First-principles data

[r²SCAN] CdZn2S2Te (space group P3m1): cell volume per atom = 24 Å³/atom
[GGA-PBEsol] tetragonal HgPbS2 (space group No. 115), at a pressure of 0.5 GPa: cell volume per atom = 29 Å³/atom
[GGA-PBEsol] hexagonal SnCo3Ge2 (space group No. 191): cell volume per atom = 14 Å³/atom
[r²SCAN] ZrWMoN2 (space group Cc): cell volume per atom = 12 Å³/atom
[DFT-LDA] orthorhombic ZnSb2 (space group No. 33): cell volume per atom = 30 Å³/atom
[r²SCAN] gamma-Mg2SiO4, (110) biaxial strain, ε = +1%: cell volume per atom = 9 Å³/atom [experimental value: unstrained Mg2SiO4 (Fd-3m): volume = 9.36 Å³/atom (diffraction)]
[rVV10] triclinic Al4SeS3Cl4 (space group No. 1): cell volume per atom = 24 Å³/atom
[r²SCAN] monoclinic Al4SiO8 (space group No. 12): cell volume per atom = 10 Å³/atom
[HSE] monoclinic SrV2O6 (space group No. 12): cell volume per atom = 16 Å³/atom [experimental value: SrV2O6 (Pnma): volume = 12.49 Å³/atom (diffraction)]
[LAK] antiperovskite Y3TlC: cell volume per atom = 24 Å³/atom
[PET-OMAD-S+D3(BJ) (machine-learned potential)] wurtzite BAs (space group P63mc), at 12 GPa: cell volume per atom = 12 Å³/atom [experimental value: BAs (F-43m) at ambient pressure: volume = 13.63 Å³/atom (diffraction)]
[r²SCAN] tetragonal Cs2PoBrCl5 (space group No. 107), (100) biaxial strain, ε = +1%: cell volume per atom = 35 Å³/atom
[PET-OMat-S (machine-learned potential)] rhombohedral ordered MgS0.5Se0.5 (space group No. 166): cell volume per atom = 19 Å³/atom
[HISS+SOC] orthorhombic Hf3CN2 (space group No. 71): cell volume per atom = 12 Å³/atom
[HSE] tetragonal MoRh2Cu (space group No. 139): cell volume per atom = 13 Å³/atom
[GGA-PBEsol] tetragonal YPd5Ga (space group No. 123): cell volume per atom = 16 Å³/atom
[mBEEF] rhombohedral CsSbCl6 (space group No. 148), (0001) biaxial strain, ε = -1.2%: cell volume per atom = 31 Å³/atom
[HISS] rhombohedral BAl3Sb4 (space group No. 160): cell volume per atom = 26 Å³/atom
[rVV10] monoclinic TlCdFI2 (space group No. 11): cell volume per atom = 31 Å³/atom
[DFT-LDA] cubic Sc3GaO (space group No. 221): cell volume per atom = 15 Å³/atom
[r²SCAN] CuAgSn (space group R-3m): cell volume per atom = 19 Å³/atom
[r²SCAN] orthorhombic AlB3AsSb3 (space group No. 25): cell volume per atom = 19 Å³/atom
[r2SCAN+SOC] tetragonal K2CdGeS4 (space group No. 82): cell volume per atom = 27 Å³/atom
[DFT-LDA] trigonal ordered Ta0.5Nb0.5SiC2 (space group No. 156), (10-10) biaxial strain, ε = -3%: cell volume per atom = 12 Å³/atom
[vdW-DF3-opt1] hexagonal NbCuAl (space group No. 194): cell volume per atom = 15 Å³/atom
[r2SCAN+D3(BJ)-ATM+SOC] rhombohedral La3Au3BiSbPH3 (space group No. 146): cell volume per atom = 20 Å³/atom
[r²SCAN] InGaSb (space group P63/mmc): cell volume per atom = 24 Å³/atom
[HSE] orthorhombic ordered Ga0.2Sc0.6In0.2N (space group No. 44): cell volume per atom = 11 Å³/atom
[MACE-MPA-0 (machine-learned potential)] tetragonal ordered BaI0.5Br1.5 (space group No. 115): cell volume per atom = 42 Å³/atom
[MACE-MPA-0 (machine-learned potential)] cubic ZnO (space group No. 216), (110) biaxial strain, ε = +0.8%: cell volume per atom = 13 Å³/atom [experimental value: unstrained ZnO (P63mc): volume = 11.90 Å³/atom (298 K, diffraction)]
[rigid-ion Morse (force field)] monoclinic Ca2Sn3O8 (space group No. 12): cell volume per atom = 14 Å³/atom
[r²SCAN] rhombohedral TlScF6 (space group No. 148) (remark: doubtful: two programs disagree under PBEsol): cell volume per atom = 15 Å³/atom